DFT results

In experiments on CuFeS2 (I-42d), the longitudinal speed of sound is 4.72 km/s (tetragonal chalcopyrite, ceramic, 300 K, ultrasonic 5 MHz transducer), the transverse speed of sound is 2.536 km/s (tetragonal chalcopyrite, ceramic, 300 K, ultrasonic 5 MHz transducer) and the Debye temperature is 294 K (chalcopyrite). According to revPBE+D3, copper iron disulfide (I4̄2d) (remark: D3 may have made this false) has a speed of sound for longitudinal waves of 4.83 km/s, a shear wave velocity of 1.97 km/s and a θ_Debye of 257 K. Measurements on TlInTe2 (I4/mcm) find a Debye temperature of 148 K (TlSe type). According to LAK, tetragonal thallium indium telluride (I4/mcm) has a speed of sound for longitudinal waves of 2.36 km/s, a shear wave velocity of 1.29 km/s and a θ_Debye of 126 K. When Cu3Au (Pm-3m) is measured, the Debye temperature is 285 K (calorimetric, ordered). At the DFT (LDA) level, L12 Cu3Au (Pm-3m) shows a speed of sound for longitudinal waves of 4.58 km/s, a shear wave velocity of 2.17 km/s and a θ_Debye of 310 K. When KI (Fm-3m) is measured, the longitudinal speed of sound is 2.62 km/s (at 298 K), the transverse speed of sound is 1.371 km/s (NaCl structure, polycrystal, derived from elastic constants and density, VRH average) and the Debye temperature is 130.8 K (NaCl structure, from elastic constants, near 0 K). At the r²SCAN+D4 level, B1 potassium iodide shows a speed of sound for longitudinal waves of 2.66 km/s, a shear wave velocity of 1.48 km/s and a θ_Debye of 133 K. In the lab, ZrNi (Cmcm) shows a Debye temperature of 270 K (CrB type). At the BEEF-vdW level, B33 ZrNi (Cmcm) shows a speed of sound for longitudinal waves of 5.01 km/s, a shear wave velocity of 2.20 km/s and a θ_Debye of 282 K. Experimentally, Sb2Te3 (R-3m) has a longitudinal speed of sound of 2900 m/s, or 2.9 km/s (bulk reference value), a transverse speed of sound of 1.75 km/s (polycrystal, 300 K, resonant ultrasound) and a Debye temperature of 160 K. According to DFT (r2SCAN), α-antimony tritelluride has a speed of sound for longitudinal waves of 2.59 km/s, a shear wave velocity of 1.55 km/s and a θ_Debye of 147 K. Experimentally, HfV2 (Fd-3m) has a Debye temperature of 190 K (calorimetric, low-temperature specific heat). At the optB88-vdW level, C15 HfV2 (Fd-3m) shows a speed of sound for longitudinal waves of 4.00 km/s, a shear wave velocity of 0.556 km/s and a θ_Debye of 74.6 K. In the lab, AlSb (F-43m) shows a longitudinal speed of sound of 4.91 km/s, a transverse speed of sound of 2.84 km/s and a Debye temperature of 292 K (referred to 0 K). At the PBE+D3 level, aluminium antimonide (F4̄3m) shows a speed of sound for longitudinal waves of 4.70 km/s, a shear wave velocity of 2.64 km/s and a θ_Debye of 282 K. In the lab, SrAuSi3 (I4mm) shows a Debye temperature of 410 K (polycrystal, calorimetric, low-temperature specific heat). At the vdW-DF3-opt2 level, SrAuSi₃ (I4mm) shows a speed of sound for longitudinal waves of 4.74 km/s, a shear wave velocity of 2.56 km/s and a θ_Debye of 315 K. Experimentally, LiTi2O4 (Fd-3m) has a Debye temperature of 700 K (normal spinel, ceramic, 0 K, calorimetric, heat-pulse calorimetry). According to vdW-DF-cx, spinel LiTi2O4 (Fd-3m) has a speed of sound for longitudinal waves of 7.81 km/s, a shear wave velocity of 4.26 km/s and a θ_Debye of 642 K. Experimentally, HfN (Fm-3m) has a Debye temperature of 421 K (calorimetric). According to r²SCAN+D4, rock-salt HfN (Fm-3m) has a speed of sound for longitudinal waves of 6.06 km/s, a shear wave velocity of 3.47 km/s and a θ_Debye of 503 K. Measurements on ZrCoSb (F-43m) find a longitudinal speed of sound of 5.545 km/s (polycrystal, 96% dense, ultrasonic pulse-echo), a transverse speed of sound of 3.144 km/s (half-Heusler, ceramic) and a Debye temperature of 392 K (polycrystal, from elastic constants, from speeds of sound). According to r²SCAN+rVV10, half-Heusler ZrCoSb (F-43m) has a speed of sound for longitudinal waves of 5.73 km/s, a shear wave velocity of 3.29 km/s and a θ_Debye of 410 K. When Os (P63/mmc) is measured, the longitudinal speed of sound is 5750 m/s, or 5.75 km/s (polycrystal, 293 K), the transverse speed of sound is 3340 m/s (hcp) and the Debye temperature is 500 K (low-temperature value). At the PBE+D3 level, hexagonal close-packed osmium shows a speed of sound for longitudinal waves of 5.93 km/s, a shear wave velocity of 3.51 km/s and a θ_Debye of 481 K. According to OFR2, PtTe (R3̄m) has a speed of sound for longitudinal waves of 2.91 km/s, a shear wave velocity of 1.53 km/s and a θ_Debye of 174 K. Experimentally, V3Ga (Pm-3n) has a Debye temperature of 310 K (0 K, calorimetric, argon-quenched from 1250 °C). According to r²SCAN+D4, A15 V3Ga (Pm-3n) has a speed of sound for longitudinal waves of 5.87 km/s, a shear wave velocity of 3.18 km/s and a θ_Debye of 440 K. According to PBE+D3, CaMgSi (Pnma) has a speed of sound for longitudinal waves of 6.99 km/s, a shear wave velocity of 4.36 km/s and a θ_Debye of 510 K. Experimentally, RbOs2O6 (Fd-3m) has a Debye temperature of 230 K (beta-pyrochlore, powder, 1 K, calorimetric, specific heat). According to vdW-DF3-opt2, RbOs₂O₆ beta-pyrochlore has a speed of sound for longitudinal waves of 5.90 km/s, a shear wave velocity of 3.42 km/s and a θ_Debye of 463 K. According to DFT-PBE, LuFe₂O₄ (R3̄m) has a speed of sound for longitudinal waves of 5.74 km/s, a shear wave velocity of 2.84 km/s and a θ_Debye of 411 K. At the vdW-DF-cx level, wolframite-type zinc tungsten oxide shows a speed of sound for longitudinal waves of 5.39 km/s, a shear wave velocity of 2.65 km/s and a θ_Debye of 396 K. In experiments on Tl (P63/mmc), the longitudinal speed of sound is 1630 m/s (hcp), the transverse speed of sound is 480 m/s and the Debye temperature is 78.5 K (α, A3). According to revPBE+D3, Tl (P63/mmc) has a speed of sound for longitudinal waves of 1.94 km/s, a shear wave velocity of 0.847 km/s and a θ_Debye of 90.7 K. Measurements on In4Se3 (Pnnm) find a longitudinal speed of sound of 3.15 km/s (polycrystal, ultrasonic measurement), a transverse speed of sound of 1.81 km/s (polycrystal, ultrasonic measurement) and a Debye temperature of 198 K (from elastic constants, ultrasonic pulse-echo). According to DFT (r2SCAN), tetraindium triselenide (Pnnm) has a speed of sound for longitudinal waves of 2.93 km/s, a shear wave velocity of 1.68 km/s and a θ_Debye of 180 K. At the MS2 level, haydeeite (Cu₃Mg(OH)₆Cl₂) shows a speed of sound for longitudinal waves of 5.01 km/s, a shear wave velocity of 2.86 km/s and a θ_Debye of 422 K. In experiments on ZnS (F-43m), the longitudinal speed of sound is 5.31 km/s (sphalerite, mean value for mineral), the transverse speed of sound is 2.78 km/s (from the shear modulus and density) and the Debye temperature is 315 K (zincblende). At the SCAN level, sphalerite (zinc(II) sulfide) shows a speed of sound for longitudinal waves of 5.62 km/s, a shear wave velocity of 2.96 km/s and a θ_Debye of 363 K. Measurements on YAuGe (P63mc) find a Debye temperature of 289 K (calorimetric, T^3 term of the low-temperature specific heat). At the DFT-PBE level, YAuGe (P6₃mc) shows a speed of sound for longitudinal waves of 4.05 km/s, a shear wave velocity of 2.22 km/s and a θ_Debye of 265 K.